Calculated properties

NbMo3 (P2/m) / GGA-PBEsol / calculated band-gap energy: 0.00 eV
orthorhombic sodium bromide (Cmcm) / GGA-PBEsol / calculated band-gap energy: 3.62 eV; vs lab value: NaBr (Fm-3m): optical gap 6.7 eV (lowest absorption peak)
NaCl-type barium telluride / GW (G₀W₀@PBE) / calculated band-gap energy: 2.51 eV
trigonal Ga1 In2 N3 (P-3m1) / GGA-PBEsol / calculated band-gap energy: 0.42 eV
cubic Ba3 Pb1 Se4 (Pm-3m) / HSE06@PBE / calculated band-gap energy: 2.04 eV
rock-salt calcium selenide, -3% biaxial strain in the (001) plane / GW (G₀W₀@PBE) / calculated band-gap energy: 3.36 eV; vs lab value: unstrained CaSe (NaCl type, Fm-3m): band gap 3.85 eV (single crystal, 2 K, indirect, X conduction band to Γ valence band)
half-Heusler hafnium nickel tin (F-43m), +3.6% biaxial strain in the (001) plane / HSE / calculated band-gap energy: 0.20 eV; vs lab value: HfNiSn (F-43m): band gap 0.49 eV (roughly, above 200 K, from the activation of conduction, on a single crystal)
delafossite silver indium oxide / PBE+SOC / calculated band-gap energy: 0.33 eV; vs lab value: band gap 2.0 eV
tetragonal C2 Nb1 Ta1 (P4/nmm), 2 + 2 superlattice / GGA-PBEsol / calculated band-gap energy: 0.00 eV
half-Heusler TaFeSb / GW (G₀W₀@PBE) / calculated band-gap energy: 0.58 eV; vs lab value: band gap 0.53 eV (room-temperature FTIR reflectance)
fcc calcium (Fm-3m), at 2 GPa / GGA-PBE / calculated band-gap energy: 0.00 eV; vs lab value: Ca (fcc, Fm-3m) at ambient pressure: band gap 0 eV (a metal, no gap)
bcc sodium, +1% biaxial strain in the (110) plane / GGA-PBEsol / calculated band-gap energy: 0.00 eV; vs lab value: unstrained Na (bcc, Im-3m): band gap 0 eV (a metal, no gap)